{"formula": "CaY2SnO6", "sg": "R3", "case": "under biaxial strain of +1.5% in the (10-10) plane", "xc": "hybrid DFT (HSE06)", "theoretical band gap E_g [eV]": 5.2}
{"formula": "Pd3Cu", "sg": "Pm-3m", "xc": "PBEsol+SOC", "theoretical band gap E_g [eV]": 0.0}
{"formula": "AgScMnCl6", "sg": "P312", "case": "lattice parameters set to KScMnCl6 values", "xc": "hybrid DFT (HSE06)", "theoretical band gap E_g [eV]": 4.0}
{"formula": "LaNiPdAs2", "sg": "I-4m2", "case": "under biaxial strain of +1.5% in the (110) plane", "xc": "HISS", "theoretical band gap E_g [eV]": 0.0}
{"formula": "Fr2CuAgTiS4", "sg": "C222", "xc": "Hartree-Fock", "theoretical band gap E_g [eV]": 8.8}
{"formula": "HgSnSe", "sg": "Cmme", "case": "+2% biaxial (001) strain at constant perpendicular cell length", "xc": "HISS+SOC", "theoretical band gap E_g [eV]": 0.0}
{"formula": "TiMnTe4", "sg": "P-3m1", "case": "at 1 GPa", "xc": "hybrid DFT (HSE06)", "theoretical band gap E_g [eV]": 0.0}
{"formula": "Zn4S3Se", "sg": "R3m", "xc": "hybrid DFT (HSE06)", "theoretical band gap E_g [eV]": 2.7}
{"formula": "Cu", "sg": "Fm-3m", "case": "+5.4% shear strain between [001] and [110]", "xc": "WC", "theoretical band gap E_g [eV]": 0.0, "lab value": "unstrained Cu (Fm-3m): band gap = 0 eV (a metal, no gap)"}
{"formula": "Sb3O4I", "sg": "P4/mmm", "xc": "OFR2", "theoretical band gap E_g [eV]": 0.8}
{"formula": "Cs2WBr6", "sg": "Fm-3m", "xc": "hybrid DFT (HSE06)", "remark": "doubtful: a missing or small moment may come from starting with too little spin, or none", "theoretical band gap E_g [eV]": 0.0}
{"formula": "SrCuAgGeS3Se", "sg": "P1", "case": "external pressure of 8 GPa", "xc": "DFT (LDA)", "theoretical band gap E_g [eV]": 0.6}
{"formula": "Cu6SnTeSe4S4", "sg": "Imm2", "xc": "DFT (r2SCAN)", "theoretical band gap E_g [eV]": 0.0}
{"formula": "Mg2ScPb", "sg": "P4/mmm", "xc": "rVV10", "theoretical band gap E_g [eV]": 0.0}
{"formula": "PtZn2Ga", "sg": "P63/mmc", "xc": "r2SCAN+SOC", "theoretical band gap E_g [eV]": 0.0}
{"formula": "LaEuPo2", "sg": "P4/mmm", "case": "strained +1.5% in shear between [001] and [100]", "xc": "hybrid DFT (HSE06)", "theoretical band gap E_g [eV]": 0.0}
{"formula": "CsNaPbF6", "sg": "P312", "xc": "PBEsol+D3", "theoretical band gap E_g [eV]": 3.9}
{"formula": "InGaSe2I2", "sg": "Cm", "case": "under biaxial strain of -0.75% in the (010) plane", "xc": "HSE06+D3(BJ)", "theoretical band gap E_g [eV]": 2.0}
{"formula": "Mg3TiIr4", "sg": "P4/mmm", "xc": "DFT (r2SCAN)", "theoretical band gap E_g [eV]": 0.0}
{"formula": "LaZrPO6", "sg": "P312", "xc": "DD-RSH-CAM", "theoretical band gap E_g [eV]": 6.2}
{"formula": "gamma-TiCu", "case": "+3% biaxial (110) strain at constant perpendicular cell length", "xc": "hybrid DFT (HSE06)", "theoretical band gap E_g [eV]": 0.0}
{"formula": "MgZn3O4", "sg": "Amm2", "xc": "M08-SO", "theoretical band gap E_g [eV]": 5.6, "lab value": "Mg0.25Zn0.75O (alloy, wurtzite, P63mc): band gap = 3.8 eV (film, 300 K, optical absorption)"}
{"formula": "Cd5HgSe3Te3", "sg": "P3m1", "xc": "hybrid DFT (HSE06)", "theoretical band gap E_g [eV]": 0.7}
{"formula": "La3Zr2N4", "sg": "P-3m1", "xc": "hybrid DFT (HSE06)", "theoretical band gap E_g [eV]": 0.0}
{"formula": "Zr2TaNbGe2", "sg": "Immm", "case": "under biaxial strain of +3% in the (001) plane", "xc": "hybrid DFT (HSE06)", "theoretical band gap E_g [eV]": 0.0}
{"formula": "HfNb2Au9", "sg": "P-3m1", "xc": "hybrid DFT (HSE06)", "theoretical band gap E_g [eV]": 0.0}
{"formula": "Pd3In", "sg": "R-3m", "xc": "HSE12", "theoretical band gap E_g [eV]": 0.0}
{"formula": "kesterite Ag2ZnSnTe4", "case": "under biaxial strain of +2.25% in the (001) plane", "xc": "evGW0@r2SCAN", "theoretical band gap E_g [eV]": 0.8}
{"formula": "BaSrLa2I10", "sg": "C2", "xc": "AM05", "theoretical band gap E_g [eV]": 2.2}
{"formula": "K2CaCl4", "sg": "C2/m", "xc": "HSEsol", "theoretical band gap E_g [eV]": 6.3}
{"formula": "BeAu2SiS4", "sg": "I-4", "xc": "r2SCAN+SOC", "theoretical band gap E_g [eV]": 1.4}
{"formula": "C54 TiSi2", "case": "-1.2% [001] uniaxial strain", "xc": "hybrid DFT (HSE06)", "theoretical band gap E_g [eV]": 0.0, "lab value": "unstrained TiSi2 (Fddd): band gap = 0 eV (a metal, no gap)"}